DFT results

TaMn12 (Fmm2) by r2SCAN meta-GGA → Mn–Mn nearest-neighbor distance 2.39 angstrom, nearest-neighbour bond length d(Ta–Mn) 2.98 angstrom
Zr3Rh5Si2 (P4/mbm, tetragonal) by r2SCAN meta-GGA → mean atomic volume 15.9 Å3/atom
C8H5F3N2O (P-1, triclinic) by r2SCAN+rVV10 → mean atomic volume 9.8 Å3/atom; vs measured: volume 10.94 Å³/atom (295 K, diffraction)
RbIrO4 (C2/c, monoclinic) by r2SCAN meta-GGA → rubidium electric field gradient (Vzz) 3.32 ×10²¹ V/m², EFG asymmetry parameter η at the Rb site 0.30, magnitude of CQ(Rb) 10.7 MHz, highest ν_NQR(Rb) 5.44 MHz